AlBN2 in P-4m2, tetragonal, under 5 GPa pressure by r²SCAN-L -> volume per atom 7.9 Å³ per atom
ordered Sc0.4In0.4Al0.2N in C2/m, monoclinic by PBEsol -> formation energy from the elements -0.93 eV/atom
VK2Br3F in Immm, orthorhombic, lattice parameters set to K2VCl3F values by MS1 -> largest atomic spin magnetic moment 2.647 Bohr magnetons
Cs2KMoBr3F3 in Fmm2 by LDA (remark: doubtful: it includes the strain energy of another functional's geometry) -> formation energy from the elements -2.09 eV/atom
ordered K3AgI0.5Br1.5 in C2, monoclinic by PBEsol (remark: doubtful) -> directional harmonic mean hole mass ⟨1/m_h*⟩⁻¹ 1.718 m_0
Ti-Au-Zn compound TiAuZn in P63/mmc, hexagonal by PBEsol -> volume per atom 15.8 Å³ per atom
Zr-Ru-Rh-Ga compound ZrRuRhGa in F-43m, cubic, shear strain of +3.38% between the [110] and [001] directions by PBEsol (remark: without LO-TO splitting) -> highest Γ-point phonon frequency 221 1/cm
Co-Pd-Al compound Co2PdAl3 in P4/mmm, tetragonal by PBEsol -> formation energy from the elements -0.69 eV/atom
Fe-Ir compound FeIr3 in P2/m, monoclinic by HSE06 -> D(E) averaged from about 0.4 eV below to about 0.4 eV above E_F 0.537 states/eV per atom, largest atomic spin magnetic moment 3.635 Bohr magnetons
ordered PbS0.5Se0.5 in I41/amd, tetragonal, under 2 GPa pressure by HSE06 -> theoretical band-gap energy 0.66 eV [experiment: PbS0.5Se0.5 (alloy, Fm-3m) at ambient pressure: band gap = 0.33 eV (300 K)]
ordered In0.75Ga0.25P0.5Sb0.5 in C2, monoclinic, +3% biaxial strain in (100), no Poisson relaxation by r2SCAN -> total energy per atom referenced to zero strain 19.17 meV/atom, ⟨σ_∥⟩ (tension positive) 3.357 GPa
ordered In0.2Al0.8As0.2Sb0.8 in R3m, rhombohedral, lattice parameters set to InGa4AsSb4 values by PET-OMat-S (machine-learned potential) -> minimum optical phonon frequency ω_min at the Γ point (imaginary modes negative) 30.76 1/cm
TiCoGe in P-62m, +2.4% biaxial strain in the (0001) plane by PBEsol (remark: without LO-TO splitting) -> highest Γ-point phonon frequency 310 1/cm
Sc3GeSe2 in Immm, orthorhombic, under uniaxial strain of -1.5% in the [100] direction by HSE12 -> minimum optical phonon frequency ω_min at the Γ point (imaginary modes negative) 110.0 1/cm
cobalt gallium selenide CoGa2Se4 in I-42m, tetragonal, +1.5% biaxial strain in (001), no Poisson relaxation by HSE06 -> highest phonon frequency at q = 0 for the cell used in the calculation 288.0 1/cm, largest atomic spin magnetic moment 2.598 Bohr magnetons, total energy per atom referenced to zero strain 3.665 meV/atom, ⟨σ_∥⟩ (tension positive) 1.527 GPa
Ga2GeSe in I-42d, tetragonal by PBEsol -> directional harmonic mean hole mass ⟨1/m_h*⟩⁻¹ 0.065 m_0, VRH shear modulus G 32.14 GPa, Hill-averaged Young's modulus 81.24 GPa, elastic constant C11 85.36 GPa, elastic constant C12 44.91 GPa
CaRb2I3Cl in Immm, orthorhombic by SevenNet-l3i5 (machine-learned potential) (remark: without LO-TO splitting) -> highest Γ-point phonon frequency 251 1/cm
ordered In0.25Ga0.75As0.25Sb0.75 in Cm, monoclinic, under 3 GPa pressure by HISS+SOC -> D(E) averaged from about 0.2 eV below to about 0.2 eV above E_F 0.324 states/eV per atom
cadmium tin arsenide CdSnAs2 in P-4m2, tetragonal, +2.4% biaxial strain in (001), no Poisson relaxation by PBEsol -> total energy per atom referenced to zero strain 10.74 meV/atom, ⟨σ_∥⟩ (tension positive) 2.534 GPa
magnesium mercury zinc telluride Mg2HgZn3Te6 in P3m1, trigonal by MS0 -> electron effective mass m* 0.09 m_0
TlInSeCl6 in I-4, -2.4% uniaxial strain along [001] by r2SCAN -> theoretical direct gap E_g,dir 2.530 eV
thallium lead sulfide Tl2Pb2S3 in C2/m, monoclinic, +2% biaxial strain in (001), no Poisson relaxation by vdW-DF-cx -> total energy per atom referenced to zero strain 6.120 meV/atom, ⟨σ_∥⟩ (tension positive) 1.639 GPa
ordered NaMg0.5Zn0.5Sb0.5As0.5 in Pmm2, orthorhombic by B1WC -> theoretical band-gap energy 0.92 eV
Hf-Co-Ni-Ga compound HfCoNiGa in Imm2, orthorhombic by TM (remark: doubtful: the cells may be in different spin or electronic states, so their differences needn't come from the stated change) -> D(E) averaged from about 0.4 eV below to about 0.4 eV above E_F 0.810 states/eV per atom
Al3BAs3Sb in P3m1, trigonal, lattice parameters set to Al3BP3Sb values by MACE-MPA-0 (machine-learned potential) -> minimum optical phonon frequency ω_min at the Γ point (imaginary modes negative) 43.01 1/cm
Bi2LaO4Br in P4/mmm, tetragonal, under uniaxial strain of -1.6% in the [100] direction by r²SCAN+D3(BJ)-ATM -> minimum optical phonon frequency ω_min at the Γ point (imaginary modes negative) 53.81 1/cm, orientationally averaged electronic relative permittivity ε_r,∞ 5.492, zero-frequency electronic refractive index (directional average) 2.343
ordered Cd0.8Hg0.2Se0.2Te0.8 in Imm2, orthorhombic by r2SCAN -> directional harmonic mean hole mass ⟨1/m_h*⟩⁻¹ 0.186 m_0
ordered Mg2Si0.5Ge0.5O4 in F-43m, cubic by PBEsol -> orientationally averaged electronic relative permittivity ε_r,∞ 3.211, lattice thermal conductivity (κ_xx + κ_yy + κ_zz)/3 at 300 K 22.95 W m⁻¹ K⁻¹, direction-averaged lattice contribution to the thermal conductivity at 300 K with every element isotopically pure 23.67 W m⁻¹ K⁻¹, zero-frequency electronic refractive index (directional average) 1.792, birefringence (n_e − n_o) 0.000
niobium tungsten boride Nb2WB6 in R-3m, rhombohedral by LDA -> D(E) averaged from about 0.4 eV below to about 0.4 eV above E_F 0.390 states/eV per atom
RbHS in Cmcm, at 4.5 GPa by HSE06 -> theoretical band-gap energy 4.14 eV
potassium lead mercury chloride K2PbHgCl6 in R3, rhombohedral by HSE06 -> formation energy from the elements -1.39 eV/atom
WHf3CN3 in Amm2, orthorhombic by HSE06 -> theoretical band-gap energy 0.00 eV